| Formula | Symmetry | System | Functional | Result | experiment |
|---|---|---|---|---|---|
| Zr6RhTe2 | P-62m | - | r²SCAN | shear modulus 61 GPa; Young's modulus 156 GPa | - |
| CaB2C6 | Fmm2 | - | r²SCAN+rVV10 | density 2.19 g/cm³; energy above competing phases 47 meV/atom; cohesive energy 6.98 eV/atom | - |
| Mn3Al4 | No. 139 | - | revTPSS | energy of formation -0.2 eV/atom | - |
| SrGe2 (strontium digermanide) | No. 62 | - | HSE06 | computed least direct gap 0.99 eV | - |
| Li2Ga | Cmcm | - | r²SCAN+rVV10 | volume 15 Å³/atom | volume = 15.83 Å³/atom (diffraction) |
| Fe3Ni12Ge | No. 123 | - | r²SCAN | energy of formation -0.1 eV/atom | - |
| Fe3CrV4O16 | No. 5 | neutral vanadium vacancy (Vac_V), V-rich | r²SCAN+U | defect formation energy 10.2 eV | - |
| HfTi5N5 | No. 12 | neutral N vacancy (V_N), N-rich | r²SCAN | defect formation energy 3.3 eV | - |
| Y12Ag5In | No. 71 | (121)-oriented surface | r²SCAN | surface energy 1.1 J/m2 | - |
| Li7W5O16 | No. 1 | - | r²SCAN+U | energy of formation -2.2 eV/atom | - |
| Cu2MoO4 | Fddd | - | r²SCANh | energy of formation -1.4 eV/atom | - |
| Ti2SbS6 | No. 12 | - | r²SCAN+rVV10 | volume 21 Å³/atom | - |